Simulation summary

TaWO4 in P-421m, +3% uniaxial strain along [100] | r²SCAN | volume 11.6 Å³/atom
SiSn in Cm, +0.75% biaxial strain in the (001) plane | GGA-PBEsol | volume 26.8 Å³/atom
INbP in #156 | DFT-LDA | volume 21.9 Å³/atom
indium(I) bromide (InBr) in #63, ε_[100] = -1%, uniaxial | DFT-LDA | volume 28.3 Å³/atom; vs lab value: unstrained InBr (Cmcm): volume = 32.67 Å³/atom (diffraction)
Ge4Pb3Si in #156, ε_[1-100] = +1.5%, uniaxial | MACE-MPA-0 (machine-learned potential) | volume 29.7 Å³/atom
LiNi2S4 in Fd-3m | GGA-PBE | volume 16.4 Å³/atom
CoNi2Cu2 in I4/mmm | GGA-PBE | volume 11.3 Å³/atom
In2NSe in #166 | PW91 | volume 19.1 Å³/atom